First-principles data

At the GW (G0W0@HSE06) level, Y$_{2}$ScTiO$_{6}$ in R$\bar{3}$ shows a theoretical E$_{gap}$ of 2.62 eV. According to vdW-DF, AgCuAl$_{2}$S$_{4}$ in I$\bar{4}$2m has a theoretical E$_{gap}$ of 1.77 eV. At the rev-vdW-DF2 level, Ge7Si in P-4m2 shows a theoretical E$_{gap}$ of 0.00 eV. At the hybrid DFT (HSE06) level, ε-MoO$_{3}$ (-1.5% biaxial strain in the (001) plane, other dimensions held) shows a theoretical E$_{gap}$ of 2.98 eV. In the lab, unstrained MoO3 (orthorhombic alpha-MoO3, Pnma) shows a band gap of 3.2 eV. At the HSE06+D3(BJ) level, monoclinic tetrathiafulvalene (C$_{6}$H$_{4}$S$_{4}$) (at 6 GPa) shows a theoretical E$_{gap}$ of 1.63 eV. According to B1WC, HfRuCl$_{6}$ in P$\bar{3}$1m has a theoretical E$_{gap}$ of 3.15 eV. According to hybrid DFT (HSE06), Nb$_{3}$W$_{2}$Mo$_{4}$ in P$\bar{3}$m1 has a theoretical E$_{gap}$ of 0.00 eV. At the DFT (r2SCAN) level, WFeB2 in Pnma (+1% uniaxial strain along [001]) shows a theoretical E$_{gap}$ of 0.00 eV. According to HSE06@PBE, Zn2SiO4 in I-42d (-3% uniaxial strain along [001], other dimensions held) has a theoretical E$_{gap}$ of 4.85 eV. In the lab, unstrained Zn2SiO4 (willemite, R-3) shows a band gap of 5.4 eV. According to hybrid DFT (HSE06), Fe$_{2}$Pt$_{3}$Ni$_{3}$ in Cm has a theoretical E$_{gap}$ of 0.00 eV. According to SOGGA11-X, SrCdSCl$_{2}$ in P2/m has a theoretical E$_{gap}$ of 4.60 eV. At the DFT (r2SCAN) level, NaCu$_{2}$VS$_{4}$ in P$\bar{4}$2m shows a theoretical E$_{gap}$ of 1.11 eV. According to hybrid DFT (HSE06), CuTaF$_{6}$ in P4$_{2}$/mcm (on the lattice of NaTaF6) has a theoretical E$_{gap}$ of 3.90 eV. According to hybrid DFT (HSE06), Zr$_{2}$Ti$_{2}$CrN$_{5}$ in Cm (spins up-up-down) has a theoretical E$_{gap}$ of 0.00 eV. At the optPBE-vdW level, NiCl$_{2}$ in P2$_{1}$/c (remark: doubtful: the gap is so narrow that the bands may be crossed or inverted) shows a theoretical E$_{gap}$ of 0.09 eV. Experiment gives NiCl2 (R-3m) a band gap of 4.7 eV (single crystal, 100 K, photoconductivity). At the hybrid DFT (HSE06) level, palmierite-type Ba$_{3}$Nb$_{2}$O$_{8}$ in R$\bar{3}$m (at 4.5 GPa) shows a theoretical E$_{gap}$ of 6.31 eV. At the r²SCAN+D3(BJ) level, AsSb$_{3}$S$_{3}$Te$_{3}$ in Pm shows a theoretical E$_{gap}$ of 0.27 eV. At the GW (G0W0@PBE) level, GeAsS$_{3}$ in C2/m (on the lattice of SiAsS3) shows a theoretical E$_{gap}$ of 2.10 eV. According to PBEsol+DMFT, CrBiO$_{3}$ in Pm$\bar{3}$m (remark: not the ground state) has a theoretical E$_{gap}$ of 0.94 eV. When CrBiO3 (C2/c) is measured, the band gap is 2.7 eV (approximate value). At the MN12-SX level, Ba$_{3}$Ta$_{2}$CrO$_{9}$ in P$\bar{3}$m1 shows a theoretical E$_{gap}$ of 0.00 eV. According to DFT (r2SCAN), Co in P4$_{1}$32 (-1.5% biaxial strain in the (110) plane) has a theoretical E$_{gap}$ of 0.00 eV. Experiment gives unstrained Co (P63/mmc) a band gap of 0 eV (a metal, no gap). At the r²SCAN+rVV10 level, CdHg$_{3}$Zn$_{4}$Se$_{8}$ in P3m1 shows a theoretical E$_{gap}$ of 0.20 eV. According to hybrid DFT (HSE06), U$_{2}$Fe$_{3}$Ge in P6$_{3}$/mmc has a theoretical E$_{gap}$ of 0.00 eV. At the hybrid DFT (HSE06) level, NaNbWO$_{6}$ in P$\bar{4}$2$_{1}$m (-1% biaxial strain in the (001) plane) shows a theoretical E$_{gap}$ of 3.92 eV. At the hybrid DFT (HSE06) level, Pd4S in P-421c shows a theoretical E$_{gap}$ of 0.00 eV. At the DFT (LDA) level, C$_{22}$F$_{14}$ in C2/m (at 2 GPa) shows a theoretical E$_{gap}$ of 1.85 eV. In the lab, C22F14 (P21/c) shows an optical gap of 1.78 eV (film, spectroscopic ellipsometry). According to hybrid DFT (HSE06), Pb$_{3}$Si in Pmma has a theoretical E$_{gap}$ of 0.00 eV. At the PBE0 level, α-PbO2-type MgH$_{2}$ shows a theoretical E$_{gap}$ of 5.47 eV. At the hybrid DFT (HSE06) level, NaSrHgBi in F$\bar{4}$3m (-3% biaxial strain in the (001) plane) shows a theoretical E$_{gap}$ of 0.54 eV. According to hybrid DFT (HSE06), CsK$_{2}$TlCl$_{4}$ in P2/m (+0.5% biaxial strain in the (010) plane) has a theoretical E$_{gap}$ of 4.93 eV. According to hybrid DFT (HSE06), LaY$_{5}$Sc$_{2}$O$_{12}$ in P1 (at 3 GPa) has a theoretical E$_{gap}$ of 6.08 eV. At the hybrid DFT (HSE06) level, SrPbCr2O8 in I-4m2 shows a theoretical E$_{gap}$ of 3.84 eV.